DFT results

rVV10 run on ZrSnSSe₃ in Cm (remark: doubtful: it relaxed to a cell whose proportions differ from the given one's by over 8%) finished: min. optical phonon freq. at Γ (imag. as negative) = 22.56 cm^-1
DFT (r2SCAN) run on Ca₂AgPt₃ in R3̄m (remark: without LO-TO splitting) finished: highest-frequency Γ mode without LO–TO splitting = 234 cm^-1
OFR2 run on Zr₂ZnIn in P4/mmm finished: volume per atom = 19.6 Å³ per atom
hybrid DFT (HSE06) run on Ta₂TiMoP₄ in P3m1 finished: heat of formation = -1.02 eV per atom
DFT (r2SCAN) run on Sc₄As₃S in Cmmm finished: mass density = 4.571 g/cm^3, mean distance to the closest neighbouring atom = 2.704 Å, unit-cell edge length a = 7.659 Å, b lattice parameter = 10.82 Å, lattice parameter c = 3.828 Å, ⟨dNN⟩ (S site, 6-fold coordination) = 2.708 Å
WC run on ordered YGa₀.₅Al₀.₅ in P4/mmm finished: density of states within about 0.2 eV of the Fermi energy = 0.408 states/eV per atom, mean Fermi velocity ⟨vF⟩ = 4.912 10⁵ m/s
DFT (r2SCAN) run on AgInSn in Pmc2₁ finished: density of states within about 0.4 eV of the Fermi energy = 0.366 states/eV per atom, free-carrier plasma energy averaged over all directions = 6.108 eV, bulk resistivity × MFP, directional mean = 13.76 10⁻¹⁶ Ω m²
hybrid DFT (HSE06) run on ordered Al₀.₅In₀.₅P₀.₅As₀.₂₅Sb₀.₂₅ in P1 finished: mean Al–neighbor distance (4 nearest neighbors) = 2.471 Å
DFT (r2SCAN) run on ordered Mg₀.₂₅Zn₀.₇₅Se₀.₅Te₀.₅ in P3m1 finished: mass density = 4.928 g/cm^3, mean distance to the closest neighbouring atom = 2.544 Å, unit-cell edge length a = 4.206 Å, lattice parameter c = 13.94 Å, ⟨dNN⟩ (Mg site, 4-fold coordination) = 2.670 Å
DFT (r2SCAN) run on Ta₂W₄Ru in R3̄m finished: resistivity ρ at 300 K = 16.0 micro-ohm cm
mBEEF run on Ga₂Al₄AsSb₅ in P3m1 finished: heat of formation = -0.30 eV per atom
MACE-MPA-0 (machine-learned potential) run on PtAsTe in Pmn2₁ (remark: without LO-TO splitting) finished: highest-frequency Γ mode without LO–TO splitting = 203 cm^-1
DFT (PBEsol) run on Au₂ZnSiS₄ in Pmn2₁, -2.4% biaxial strain in the (001) plane (remark: doubtful: two programs disagree under PBEsol) finished: theoretical minimum direct energy gap = 1.012 eV
PBEsol+SOC run on TiAg3 in P63/mmc, -2% biaxial strain in the (0001) plane finished: density of states within about 0.2 eV of the Fermi energy = 1.077 states/eV per atom, maximum site-projected spin moment = 0.592 μ_B, maximum absolute local orbital moment = 0.014 μ_B
vdW-DF3-opt2 run on Si3Ge2Sn in I-4m2, -2.4% uniaxial strain along [001] finished: volume per atom = 23.1 Å³ per atom
optB88-vdW run on CsZn4BiAs2 in P4/mmm, at 0.5 GPa finished: volume per atom = 25.4 Å³ per atom
SOGGA11 run on TiIrAuCu in Pmmm finished: volume per atom = 14.9 Å³ per atom
DFT (PBEsol) run on YAgAs in P6̄m2 finished: density of states within about 0.2 eV of the Fermi energy = 0.546 states/eV per atom, mean Fermi velocity ⟨vF⟩ = 4.530 10⁵ m/s, isotropic shear modulus μ (Hill approximation) = 39.35 GPa, VRH Young's modulus = 103.3 GPa, elastic stiffness coefficient c11 = 166.9 GPa, elastic stiffness coefficient c12 = 112.7 GPa
DFT (PBEsol) run on ordered Ta₀.₅Nb₀.₅Ru₂Pt in I4/mmm finished: min. optical phonon freq. at Γ (imag. as negative) = 86.39 cm^-1
hybrid DFT (HSE06) run on FeNiPt₈ in P2/m (remark: doubtful) finished: heat of formation = -0.24 eV per atom
DFT (PBEsol) run on rock-salt ScP in Fm-3m finished: volume per atom = 18.1 Å³ per atom [expt.: volume = 18.74 Å³/atom (diffraction)]
PBEsol+DMFT run on ZrTiSnSe₆ in P3m1 finished: max. long-lived d moment (PM state) = 0.000 μ_B, largest instantaneous d-electron local moment = 1.439 μ_B
DFT (PBEsol) run on SrAgSn in Imm2 finished: incompressibility = 50 GPa
DFT (PBEsol) run on WC-type zirconium monosulfide finished: heat of formation = -1.82 eV per atom
DFT (LDA) run on SrPdNi in Imma finished: density of states within about 0.2 eV of the Fermi energy = 0.697 states/eV per atom
DFT (r2SCAN) run on WCrO₄ in Immm finished: net magnetization = 0.00 μB per atom
BLYP run on cinnabar-phase cadmium telluride (remark: without LO-TO splitting) finished: highest-frequency Γ mode without LO–TO splitting = 155 cm^-1 [expt.: CdTe (F-43m): highest zone-centre phonon = 141 cm⁻¹ (Raman scattering)]
DFT (PBEsol) run on CsHI₂ in I4/mcm finished: low-frequency dielectric constant = 7.5
hybrid DFT (HSE06) run on CrFeCoPb in F-43m (remark: doubtful; without LO-TO splitting) finished: highest-frequency Γ mode without LO–TO splitting = 188 cm^-1
hybrid DFT (HSE06) run on Nb₂V₃Al in R3̄m, -1.2% biaxial strain in the (11-20) plane (remark: without LO-TO splitting) finished: highest-frequency Γ mode without LO–TO splitting = 469 cm^-1
DFT (r2SCAN) run on ordered Sc₀.₂₅In₀.₅Al₀.₂₅N in R3̄m, at 8 GPa (remark: without LO-TO splitting) finished: highest-frequency Γ mode without LO–TO splitting = 690 cm^-1
DFT (PBEsol) run on TlScF₆ in R3̄, +2.4% uniaxial strain along [0001] (remark: without LO-TO splitting) finished: highest-frequency Γ mode without LO–TO splitting = 577 cm^-1